First-principles data

normal spinel Mg2SnO4 (Fd-3m) by DFT (PBEsol) → unit-cell parameter a 8.580 Å, crystallographic density Dx 4.864 g cm⁻³, mean nearest-neighbor separation 2.006 Å, mean interatomic distance between tin and its 4 nearest neighbouring atoms 1.976 Å; vs experimental value: a = 8.58 Å (spinel), density = 4.74 g/cm³
TiGeSi(010) (Imm2), film thickness 5.2 Å by DFT (PBE) → DOS within ~0.2 eV of EF 0.771 states/eV per atom
Ge(0001) (P6_3/mmc), film thickness 5.0 Å by WC (remark: doubtful: it includes the strain energy of another functional's geometry) → surface formation energy 0.34 J/m2; vs experimental value: Ge (Fd-3m): surface energy = 1.06 J/m² ({111} implied)
ordered SnS0.5Se1.5 (P3m1), Se_Sn× (next to 6 Se), relative to the pure elements, supercell of 24 atoms by PBE+D3(BJ) → ΔEf 1.53 eV
ordered Si0.5Ge0.5 (P6_3mc) by r2SCAN meta-GGA → formation energy 0.02 eV atom⁻¹
ordered Ta3Ge0.5Si0.5 (Pm-3) by r2SCAN meta-GGA → DOS within ~0.4 eV of EF 0.878 states/eV per atom
AgIn(11-20) (P3m1), film thickness 4.9 Å by DFT (PBE) → mean nearest-neighbor separation 2.849 Å, z_max − z_min of the slab's atomic positions 3.473 Å, minimum atomic pair distance r_min 2.742 Å
ordered NbAs0.5P0.5 (Cc), Li_i×, relative to the pure elements, supercell of 32 atoms by DFT (PBEsol) → ΔEf 0.88 eV
NbSeTe (P3m1), Sb_Se (site 2 of 4), doped with 8.33% antimony by PBE+D3(BJ) → unit-cell parameter a 3.515 Å, c 25.52 Å, average nearest-neighbor distance at the 3-coordinate dopant site 2.796 Å, change in average atomic volume 0.104 %
ordered YSc0.5In0.5N2(11-20) (R-3m), film thickness 8.4 Å by DFT (PBEsol) → E_vac − E_CBM 2.85 eV
SbRhS4, two-dimensional crystal by DFT (PBEsol) → ionization potential 5.73 eV
Al2InN3 (Cmc2_1) by DFT (PBE) → unit-cell parameter a 9.834 Å, b 5.655 Å, c 5.249 Å
ordered AlP0.875Sb0.125 (Cm) by PBE+D3(BJ) → atomic volume 21.4 Å3/atom
TaSnTe4 (P2/m) by revPBE (remark: doubtful: it includes the strain energy of another functional's geometry) → formation energy -0.16 eV atom⁻¹
CdCl2 (R-3m) by DFT-LDA → atomic volume 23.4 Å3/atom; vs experimental value: volume = 24.94 Å³/atom (diffraction)
NbMoSe4 (Cm), sheet, 2 layers by rev-vdW-DF2 → DOS within ~0.2 eV of EF 0.675 states/eV per atom
MoCrAl (I4mm) by SevenNet-l3i5 (machine-learned potential) → c44 74.95 GPa, ν (Hill average) 0.347, speed of sound (longitudinal, polycrystalline) 5.979 km s⁻¹, polycrystalline shear wave velocity 2.890 km s⁻¹, elastic-constant Debye temperature TD 401.7 K
B2 CoAl(110) (Pm-3m), film thickness 8.0 Å by DFT (PBEsol) → mean nearest-neighbor separation 2.411 Å, z_max − z_min of the slab's atomic positions 6.184 Å, minimum atomic pair distance r_min 2.380 Å
Al2InGa3Sb6 (P31m), Pb_Ga, 1/9 substitution by AM05 (remark: doubtful: it includes the strain energy of another functional's geometry) → substitutional energy 0.87 eV
B2 RuAl, Ni_Ru, 1/16 substitution by SevenNet-l3i5 (machine-learned potential) → substitutional energy -0.23 eV
orthorhombic PtSi (Pnma) by r2SCAN meta-GGA → DOS within ~0.4 eV of EF 0.230 states/eV per atom
CrSiTe3 (R-3), two-dimensional crystal, thickness 1 layer by rev-vdW-DF2 → ionization potential 5.13 eV
ZnO (F-43m), (110) surface, 9.7 Å film by HSE06@PBE → ionization potential 7.41 eV; vs experimental value: ZnO (P63mc): ionisation energy = 7.82 eV (photothreshold)
CuPbO2 (P4mm), two-dimensional crystal, thickness 1 layer by rev-vdW-DF2 → mean nearest-neighbor separation 2.049 Å, vertical height h between the lowest and highest atoms 1.634 Å, unit-cell parameter a 3.856 Å
TiRuGe(001) (P4/nmm), film thickness 6.1 Å by revPBE → E_vac − EF 3.26 eV
ordered InP0.5As0.5 (P-4m2) by r2SCAN meta-GGA → directional harmonic mean hole mass ⟨1/mh*⟩⁻¹ 0.101 mₑ
ordered Al0.75In0.25 (I4/mmm), Pb_Al (site 2 of 2), 1/24 substitution by rev-vdW-DF2 → substitutional energy 0.70 eV
HfSnS4 (C2/m), sheet, 1 layer by DFT (PBE) → E_vac − E_CBM 6.28 eV
tetradymite Bi2Te2S, two-dimensional crystal, thickness 1 layer by LDA (VWN) → calculated lowest direct bandgap 1.134 eV; vs experimental value: bulk Bi2Te2S (R-3m): band gap = 0.22 eV (polycrystal, from the Seebeck coefficient against temperature)
Ti3MoSi2C6 (C2) by PET-OMAD-S (machine-learned potential) → wavenumber of the lowest-lying optical phonon at the Brillouin zone centre (negative if imaginary) 177.2 cm^-1
antifluorite Rh2P by DFT-LDA → DOS within ~0.4 eV of EF 0.360 states/eV per atom
ordered ZnTe0.25Se0.75 (P-43m) by DFT (PBEsol) → speed of sound (longitudinal, polycrystalline) 4.223 km s⁻¹, polycrystalline shear wave velocity 2.243 km s⁻¹, elastic-constant Debye temperature TD 259.6 K